Calculated properties

In2TeS (R-3m) | SCAN (remark: doubtful: it includes the strain energy of another functional's geometry) | formation enthalpy: -0.4 eV atom⁻¹
NbMo7 (Im-3m) | LDA (VWN) | D(E) averaged from about 0.2 eV below to about 0.2 eV above EF: 0.578 states/eV per atom
ZrTiSn2S8 (C2/m) | HSE03 | calculated band gap Eg: 0.8 eV
MnFe2Co3 (Pmmm) | r²SCAN | magnetic moment: 2.2 μB/atom
HfNbO4 (Pmn2_1) | GGA-PBEsol (remark: doubtful: it includes the strain energy of another functional's geometry) | formation enthalpy: -3.1 eV atom⁻¹
beta-strontium disilicide (I4_1/amd) | GGA-PBEsol | cell volume per atom: 22 Å^3/atom [expt.: volume = 22.63 Å³/atom (diffraction)]
LiYAgP2 (Pmmm), -2% uniaxial strain along [010] | PET-MAD-S 1.6 (machine-learned potential) (remark: doubtful: it relaxed to a cell whose proportions differ from the given one's by over 8%) | cell volume per atom: 18 Å^3/atom
hafnium disulfide, 2D slab | PBE+D3(BJ) | ionization energy: 6.3 eV
molybdenum disulfide, 2D slab | LAK | calculated band gap Eg: 1.6 eV
Sc2GaAlN4 (C2/m) | PET-OMat-S (machine-learned potential) | B0: 203 GPa
Ti3V3C4 (P3m1) | LDA | formation enthalpy: -0.6 eV atom⁻¹
Mg2ZnGe (Cmcm) | GGA-PBE (remark: doubtful) | D(E) averaged from about 0.2 eV below to about 0.2 eV above EF: 0.334 states/eV per atom
BaCdSe2 (R-3m), at 6 GPa | GGA-PBE | calculated band gap Eg: 1.4 eV
MoPtS4 (C2/m) | GFN1-xTB (tight binding) (remark: doubtful: it relaxed to a cell whose proportions differ from the given one's by over 8%) | cell volume per atom: 17 Å^3/atom
GeSi2 (Imm2) | r²SCAN | cell volume per atom: 21 Å^3/atom
Hf2WSiO8 (R3m) | HSE (remark: doubtful: a missing or small moment may come from starting with too little spin, or none) | calculated band gap Eg: 0.0 eV